Calculated properties

compound; symmetry; system; functional; remark; result; expt.
Ti3MoB4; Pm; (101) surface; r²SCAN; -; surface formation energy 3.33 J m⁻²; -
ZnSiAsP; I212121; -; HSE; -; calculated minimum vertical gap between the valence and conduction bands 1.85 eV; -
Pt2MoSi3(110); Pmc21; -; r²SCAN; -; surface formation energy 1.97 J m⁻²; -
CuTi5Sb3(11-22); P63/mcm; -; r²SCAN; -; surface formation energy 1.45 J m⁻²; -
IrMn3Sc2; C2/m; -; r²SCAN; -; "crystal density 7.60 g/cm^3; E_compound − E_competing phases -21 meV atom⁻¹; cohesive energy (E_coh) 4.61 eV per atom; density of states at the Fermi energy 0.73 per eV per atom"; -
BiTaO4; Pnna; Zr on Ta's site; derived from HSE06, and from the study of a defect (r2SCAN, against HSE06's band edges); -; depth of the dopant acceptor level from the nearest band edge 0.78 eV; -
ordered Cd0.5Zn0.5GeSb2; I-4; -; derived from HSE06, and from the study of doping limits (r2SCAN+rVV10, against HSE06's band edges); -; doping-limit window width 0.71 eV; -
CrBiCa2O6; P21/c; -; r2SCAN+U; -; magnetic moment 0.00 μ_B/atom; -
telluronevskite (Bi3TeSe2); -; -; HSE; -; "crystal density 7.73 g/cm^3; E_compound − E_competing phases 8 meV atom⁻¹"; -
Nb4MnS8; P63/mmc; -; r²SCAN; -; B0 67 GPa; -
dihafnium nitride(111); P42/mnm; -; the study of a molecule's splitting in DFT (r2SCAN, on a path from the gas that only a learned potential relaxed); on the N side of (111); r2SCAN activation energy for H2O dissociation from the gas phase 0.00 eV; -
In2Cd2O5(01-12); R3m; -; r²SCAN; may be polar; surface formation energy 0.98 J m⁻²; -
hexagonal GaInO3(21-30); P63/mmc; -; r2SCAN+rVV10; -; surface formation energy 1.58 J m⁻²; -
Ba8Ge7O20(CO4); P1; -; HSE; -; formation enthalpy -2.31 eV per atom; -
ZnMg2Se2S; Cmc21; -; r2SCANh; -; calculated Eg 3.71 eV; -
In31GeN32; Pm-3m; -; r²SCAN; -; formation enthalpy 0.09 eV per atom; -
Sc5SiS4; I4/m; -; GGA-PBEsol; -; magnetic moment 0.00 μ_B/atom; -
Bi2PbBa2; Immm; -; r2SCAN+rVV10; -; minimum site-exchange energy of two unlike atoms 0.27 eV; -
Cu10Sn3; P63/m; (0001) surface; r²SCAN; -; surface formation energy 1.21 J m⁻²; -
γ-dicalcium silicate; -; -; HSE06 with spin-orbit coupling where it matters, at 300 K; -; n-type DOS effective mass md* at the HSE06 level 0.55 m₀; -
Pd2AgSe3; P-3m1; -; r²SCAN; -; B0 62 GPa; -
HgAg4Ge2S7; Cc; -; r2SCAN+rVV10; -; volume per atom 22.2 Å³ per atom; volume = 22.32 Å³/atom (diffraction)
YCoAsO; P4/nmm; -; r²SCAN; -; B0 109 GPa; -
YP3O9; Cc; -; r2SCAN+U, at the ground state's structure; -; estimated depth of the Ce³⁺ 5d level below the conduction band edge 1.11 eV; -
cesium chlorochromate; P21/c; -; r2SCAN+rVV10; -; volume per atom 21.6 Å³ per atom; -
Pd4Fe; I4/m; -; r²SCAN; -; formation enthalpy -0.12 eV per atom; -
Al5As3Se3; Pmm2; -; HSE; -; "calculated minimum vertical gap between the valence and conduction bands 2.03 eV; calculated SOC-corrected band gap 2.02 eV"; -
Ni2LaSi2; I4/mmm; -; GGA-PBEsol; -; B0 132 GPa; -
Nd2MgZrO6; P21/c; -; the study of doping limits (r2SCAN, against HSE06's band edges); -; "p-type Fermi level limit above Ev 2.01 eV; n-type doping limit below the CBM 0.93 eV"; -
L12 Pd3La; Pm-3m; -; r²SCAN; -; volume per atom 18.5 Å³ per atom; volume = 18.98 Å³/atom (diffraction)
VMg2O4Cl; Pbcm; -; r²SCAN; -; formation enthalpy -2.67 eV per atom; -
LaBi3Ni4O12; P1; (001) surface; r2SCAN+U+rVV10; may be polar; surface formation energy 1.18 J m⁻²; -